{"formula": "ordered Ta1.5Nb0.5O5", "sg": "Pmm2", "xc": "DFT-r2SCAN", "m_h* (harmonic average over directions) [m₀]": 1.823}
{"formula": "Ca2Ag3VO6", "sg": "Fddd", "xc": "PBE+U", "maximum spin magnetic moment on a single atom [μB]": 0.000}
{"formula": "stannite copper cadmium tin selenide", "case": "uniaxially strained by +3% along [110], zero transverse strain", "xc": "DFT-r2SCAN", "total energy per atom referenced to zero strain [meV atom⁻¹]": 6.260, "uniaxial normal stress (compression negative) [GPa]": 2.772}
{"formula": "4H-zinc(II) sulfide", "sg": "P6_3mc", "xc": "DFT (LDA)", "calculated energy band gap [eV]": 2.0, "experimental value": "band gap = 3.85 eV (4H)"}
{"formula": "CsRb2Mn2F9", "sg": "P63/mmc", "xc": "DFT-r2SCAN", "net magnetization [Bohr magnetons per atom]": 0.6}
{"formula": "Ni7Al2Ga2", "sg": "P-6m2", "xc": "PET-OMat-S (machine-learned potential)", "lowest zone-center optical phonon frequency (negative if imaginary) [cm-1]": -63.62}
{"formula": "GeSi3O8", "sg": "Cmmm", "case": "+1.6% biaxial strain in the (001) plane, other dimensions held", "xc": "DFT-PBEsol", "m_h* (harmonic average over directions) [m₀]": 1.295, "total energy per atom referenced to zero strain [meV atom⁻¹]": 6.588, "average in-plane stress (σ_xx + σ_yy)/2 (tensile > 0) [GPa]": 8.238}
{"formula": "SrCaPbTiO6", "sg": "I-4", "case": "-0.75% isotropic strain within the (001) plane", "xc": "MACE-MPA-0 (machine-learned potential)", "cell volume per atom [Å³/atom]": 13}
{"formula": "2H-CuAlO2", "sg": "P63/mmc", "xc": "DFT-PBE", "energy relative to the R3m phase [meV atom⁻¹]": -428.4}
{"formula": "ordered CuGa0.5Al0.5S2", "sg": "I-4", "xc": "MACE-MPA-0 (machine-learned potential)", "enthalpy of formation [eV per atom]": -0.7}
{"formula": "niobia (Nb2O5)", "sg": "P2_1/m", "xc": "PBE+D3(BJ)", "energy relative to the Pbam phase [meV atom⁻¹]": -34.53}
{"formula": "PbZrNAs", "sg": "P3m1", "xc": "rev-vdW-DF2", "enthalpy of formation [eV per atom]": -0.5}
{"formula": "OsCoSb4", "sg": "P2/m", "case": "(001)-plane biaxial strain: +2%, cell clamped out of plane", "xc": "DFT (LDA)", "remark": "doubtful", "N(E) within ~0.2 eV of E_F [states/eV per atom]": 0.214}
{"formula": "silicon(IV) oxide (SiO2)", "sg": "I4_1/amd", "xc": "DFT-PBE", "energy relative to the P3221 phase [meV atom⁻¹]": 234.6}
{"formula": "PbSrHf2O6", "sg": "P4/mmm", "case": "at 3 GPa", "xc": "PET-OMat-S (machine-learned potential)", "bulk modulus B [GPa]": 177}
{"formula": "ordered Zr0.5Ti0.5O2", "sg": "I-4m2", "case": "+2% isotropic strain within the (001) plane", "xc": "PBEsol+D3(BJ)-ATM", "remark": "without LO-TO splitting", "highest optical phonon frequency at Γ [cm-1]": 623, "experimental value": "unstrained Zr0.5Ti0.5O2 (alloy, Pbcn): highest zone-centre phonon = 799 cm⁻¹ (Raman spectroscopy)"}
{"formula": "cubic palladium disulfide", "xc": "DFT-PBE", "cell volume per atom [Å³/atom]": 18, "experimental value": "PdS2 (Pbca): volume = 18.99 Å³/atom (diffraction)"}
{"formula": "β-Sn3N4", "sg": "P63/m", "xc": "DFT-r2SCAN", "lattice parameter a [Å]": 8.856, "c-axis lattice parameter [Å]": 3.439, "crystallographic density D_x [g cm⁻³]": 5.859, "average nearest-neighbor distance [Å]": 2.032, "minimum first-shell distance around N [Å]": 2.028, "maximum distance from N to its first-shell neighbors [Å]": 2.058, "experimental value": "Sn3N4 (γ, spinel, Fd-3m): density = 7.42 g/cm³"}
{"formula": "Ru4C3Si", "sg": "R3", "xc": "PET-OMat-S (machine-learned potential)", "remark": "without LO-TO splitting", "highest optical phonon frequency at Γ [cm-1]": 680}
{"formula": "ordered CsCdCl1.5I1.5", "sg": "P-4m2", "xc": "PET-OMAD-S (machine-learned potential)", "enthalpy of formation [eV per atom]": -1.3}
{"formula": "delafossite AgTaN2", "sg": "R-3m", "xc": "DFT-r2SCAN", "cell volume per atom [Å³/atom]": 13}
{"formula": "ScGa3O6", "sg": "Cm", "case": "+3% isotropic strain within the (001) plane", "xc": "DFT (LDA)", "remark": "doubtful", "m_h* (harmonic average over directions) [m₀]": 1.022}
{"formula": "ordered Hf0.5Zr0.5SiO4", "sg": "I-4m2", "case": "uniaxial [100] strain of -1.2%", "xc": "DFT-PBE", "static dielectric constant κ": 13}
{"formula": "SnSSe", "sg": "P3m1", "case": "on the lattice of ZrSSe", "xc": "PBE+D3(BJ)", "average nearest-neighbor distance [Å]": 2.622, "average distance from the Sn site to its 6 nearest neighbors [Å]": 2.637}
{"formula": "Sn3CGe2", "sg": "I-4m2", "case": "uniaxial [110] strain of +3%", "xc": "PET-OMAD-S (machine-learned potential)", "cell volume per atom [Å³/atom]": 24}
{"formula": "Ta5TiC6", "sg": "Pmmm", "xc": "DFT-PBE", "enthalpy of formation [eV per atom]": -0.7}
{"formula": "TiAl2", "sg": "Cmcm", "xc": "DFT-PBEsol", "cell volume per atom [Å³/atom]": 16, "experimental value": "TiAl2 (Cmmm): volume = 16.09 Å³/atom (diffraction)"}
{"formula": "SnPbS4", "sg": "I-4", "xc": "DFT-PBEsol", "enthalpy of formation [eV per atom]": -0.1}
{"formula": "NbVO4", "sg": "I4_1md", "case": "uniaxial [001] strain of -1.5%", "xc": "DFT-PBEsol", "strain averaged over the two transverse directions [%]": 0.446}
{"formula": "CdIn2Se2Te2", "sg": "Aem2", "xc": "DFT-PBE", "ΔE relative to the C2 configuration [meV atom⁻¹]": 9.148}
{"formula": "Fe3Si2O8", "sg": "P2_1/c", "xc": "PBE+U", "cell volume per atom [Å³/atom]": 11}
{"formula": "RuNiAl2", "sg": "P4/mmm", "xc": "DFT-PBEsol", "N(E) within ~0.2 eV of E_F [states/eV per atom]": 0.347, "mean Fermi velocity ⟨v_F⟩ [10⁵ m/s]": 5.329, "Voigt–Reuss–Hill shear modulus [GPa]": 108.8, "isotropic Young's modulus in the Voigt–Reuss–Hill (VRH) scheme [GPa]": 274.6, "elastic tensor component C11 [GPa]": 303.7, "elastic tensor component C12 [GPa]": 140.4}